Q: What does LDA give for monoclinic sodium tetrachlorobismuthate (space group C2/m, No. 12)?
A: The volume is 25.7 Å³/atom.

Q: What does r2SCAN+D3(BJ) give for 1T-vanadium(IV) telluride?
A: The volume is 25.6 Å³/atom.
Experimentally, VTe2 (C2/m) has a volume of 24.47 Å³/atom (diffraction).

Q: What does GGA-PBE give for MgSnO3 (space group C2/m)?
A: The volume is 12.3 Å³/atom.

Q: What does LDA give for hexagonal Ca₆Ag₆SbAsP₄ (space group P6̄, No. 174)?
A: The volume is 19.5 Å³/atom.

Task: estimate the MACE-MPA-0 (machine-learned potential) result for monoclinic PdNi (space group C2/m, No. 12).
Answer: volume 13.3 Å³/atom

Q: What does GGA-PBEsol give for tetragonal Ba₂AsSbO₆ (space group P4/mmm, No. 123)?
A: The volume is 14.0 Å³/atom.

Task: estimate the PET-MAD-S 1.6 (machine-learned potential) result for orthorhombic ordered W₀.₇₅Mo₀.₂₅Si₂ (space group Cmmm, No. 65).
Answer: volume 13.3 Å³/atom

Q: What does rev-vdW-DF2 give for α-germanium(II) selenide (space group Pnma, No. 62)?
A: The volume is 23.4 Å³/atom.
In the lab, it shows a volume of 22.91 Å³/atom (diffraction).

Task: estimate the PET-MAD-S 1.6+D3(BJ) (machine-learned potential) result for zinc-blende BeSe (space group F-43m).
Answer: volume 16.9 Å³/atom

Task: estimate the PET-MAD-S 1.6 (machine-learned potential) result for layered hexagonal aluminium nitride (space group P6₃/mmc, No. 194).
Answer: volume 9.8 Å³/atom
Experiment gives AlN (P63mc) a volume of 10.43 Å³/atom (diffraction).

Q: What does r²SCAN give for cubic SrPbNb₂O₆ (space group Fm3̄m, No. 225)?
A: The volume is 13.3 Å³/atom.

Q: What does GGA-PBE give for rhombohedral NaLiTaNbO₆ (space group R3, No. 146)?
A: The volume is 11.7 Å³/atom.

Q: What does LDA give for tetragonal MoV₄Si₃ (space group I4/mcm, No. 140)?
A: The volume is 12.8 Å³/atom.

Q: What does MACE-MPA-0 (machine-learned potential) give for CoNi3Si2 (space group P21/m)?
A: The volume is 10.8 Å³/atom.

Task: estimate the GGA-PBE result for SiGe (space group P1).
Answer: volume 19.9 Å³/atom

Task: estimate the r²SCAN result for SnSi4GeC6 (space group Cm).
Answer: volume 11.5 Å³/atom